When manganese tetraphosphide (MnP4) (I4/mmm, #139) (started as I4/mmm) is calculated with GGA-PBE (remark: not the ground state; doubtful: it includes the strain energy of another functional's geometry), the formation energy from the elements is 0.19 eV atom⁻¹. When RuCo4 (I4/mmm) (at 3 GPa) is calculated with GGA-PBE, the V/N is 11.3 Å^3/atom. We ran HSE06@PBE on β-magnesium arsenide (P-3m1, #164) (remark: doubtful: the k-points may have missed a band edge, or a crossing of bands) and found that its calculated energy gap is 1.54 eV. Experimentally, Mg3As2 (cubic, Ia-3) has a band gap of 2.6 eV. When copper antimony diselenide (CuSbSe2) (Immm, #71) is calculated with r2SCAN+rVV10 (remark: doubtful: it includes the strain energy of another functional's geometry), the formation energy from the elements is 0.04 eV atom⁻¹. Experimentally, CuSbSe2 (Pnma) has a formation enthalpy of -98.49 kJ/mol (powder, 298 K, EMF). We ran GGA-PBE on Ta4AsBr (P4mm, #99) (remark: doubtful) and found that its unit-cell edge length c is 10.94 Å. We ran GGA-PBEsol on InGa3As2Sb2 (Pm, #6) (-2% biaxial strain in the (001) plane) and found that its cell parameter a is 6.807 Å, its b is 4.147 Å, its unit-cell edge length c is 7.422 Å, its mass density is 5.684 g/cm3, its average nearest-neighbor distance ⟨dNN⟩ is 2.504 Å and its distance from antimony to the closest atom in its first coordination shell is 2.597 Å. We ran GGA-PBE on Al3P2As (P3m1) and found that its average electron effective mass is 0.34 m₀. When Hf2Nb2Mo2C5 (Cm, #8) (-0.8% biaxial strain in the (001) plane) is calculated with DFT-LDA, the near-Fermi-level density of states (DOS, window half-width ≈ 0.4 eV) is 0.353 states/eV per atom.